DFT results

Nb3In (P4/mmm), (110) surface, 7.2 Å film; HSE12s; E$_{vac}$ − E$_{F}$: 4.6 eV
Ir$_{3}$Sn$_{4}$ (R$\bar{3}$m); PBEsol; formation energy: -0.2 eV/atom
MnCoPt$_{2}$Ni$_{2}$ (P2/m); PBEsol+SOC; magnetic moment: 1.1 μB per atom
Ag$_{2}$GeTe$_{3}$ (100) surface (Imm2), 8.9 Å film; PBEsol; γ$_{surf}$: 0.3 J/m^2
Ta2Co6B (Fm-3m); r²SCAN; formation energy: -0.2 eV/atom
Fe$_{3}$Sn (P6$_{3}$/mmc); OFR2; magnetic moment: 1.7 μB per atom [measured: net moment 1.7 μB/atom (at 2 K, by SQUID magnetometry, on a single crystal)]
Pd8Cu (I4/mmm), (110) surface, 5.8 Å film; r2SCAN+SOC (remark: doubtful: it includes the strain energy of another functional's geometry); γ$_{surf}$: 1.7 J/m^2
L12 PdCu$_{3}$ (Pm$\bar{3}$m), Pd-site Y (YPd), 1 in 8; optB88-vdW (remark: doubtful: it includes the strain energy of another functional's geometry); substitution energy: 0.3 eV
HfRuGa$_{5}$ (P4/mmm); r2SCAN+SOC; N(E) within ~0.4 eV of E$_{F}$: 0.336 states/eV per atom
HfZrMo$_{2}$O$_{10}$ (P$\bar{1}$); PBEsol (remark: doubtful: it relaxed to a cell whose proportions differ from the given one's by over 8%); electron band mass: 1.00 m₀
Ga$_{2}$Al$_{6}$As$_{5}$Sb$_{3}$ (Cm), neutral Sb monovacancy (VSb) (site 2 of 3), 48-atom cell; PBEsol (remark: doubtful: it relaxed to a cell whose proportions differ from the given one's by over 8%); calculated energy gap between occupied and unoccupied states: 0.000 eV
MgMn$_{2}$F$_{6}$ (0001) surface (R$\bar{3}$), 5.1 Å film; PBEsol; γ$_{surf}$: 0.1 J/m^2
La$_{3}$LuO$_{6}$ (Pm), O-site S (SO) (site 1 of 6), 1 in 18; r²SCAN; calculated largest spacing between adjacent energy levels near the Fermi level: 3.690 eV; calculated energy gap between occupied and unoccupied states: 3.690 eV
CdZn$_{5}$SeTe$_{5}$ (Cm), neutral Se self-interstitial (Se$_{i}$), 36-atom cell; EV93; calculated largest spacing between adjacent energy levels near the Fermi level: 1.688 eV; calculated energy gap between occupied and unoccupied states: 1.688 eV
Ca2SnO4 (Pbam), Pt substituting for Sn, 1 in 4; PET-OMat-S (machine-learned potential); substitution energy: 3.4 eV
Mg$_{6}$In$_{2}$Ga (10$\bar{1}$0) surface (P$\bar{6}$2m), 6.9 Å film; PBEsol; γ$_{surf}$: 0.7 J/m^2
Al$_{5}$As$_{2}$Sb$_{3}$ (Cm); PET-OMat-S (machine-learned potential); G$_{Hill}$: 32.12 GPa; Young's modulus (Voigt–Reuss–Hill average): 80.68 GPa; ν (Hill average): 0.256; Vickers hardness (empirical model): 4.851 GPa; longitudinal sound velocity v$_{l}$ (polycrystalline): 4.982 km/s; transverse wave speed c$_{T}$ in a polycrystalline solid: 2.854 km/s
CsCo$_{2}$P$_{2}$ (100) surface (I4/mmm), 5.5 Å film; PBEsol+DMFT; largest local d moment surviving at long times in the paramagnet: 0.339 μB; largest instantaneous d-shell magnetic moment: 1.424 μB; QP mass enhancement: 1.426
TaAu4 (I4/mmm), Ti substituting for Ta, 1 in 5; r²SCAN; substitution energy: -0.8 eV
Ba$_{4}$N$_{2}$FBr (R$\bar{3}$m), N-site As (AsN), 1 in 8; LDA (remark: doubtful: it includes the strain energy of another functional's geometry); substitution energy: 0.3 eV
TiWMn$_{4}$ (F$\bar{4}$3m), Ti-site Mg (MgTi), 1 in 4; r²SCAN; N(E) within ~0.4 eV of E$_{F}$: 1.268 states/eV per atom
Ca$_{2}$HfO$_{4}$ (Pbam); LDA; calculated E$_{g}$: 3.8 eV
Nb4V2C3, (10-10) film, about 9 Å thick ({11-20} on the underlying hexagonal axes); HISS; N(E) within ~0.2 eV of E$_{F}$: 0.353 states/eV per atom
LiWF$_{6}$ (Fm$\bar{3}$m); SOGGA; N(E) within ~0.4 eV of E$_{F}$: 0.977 states/eV per atom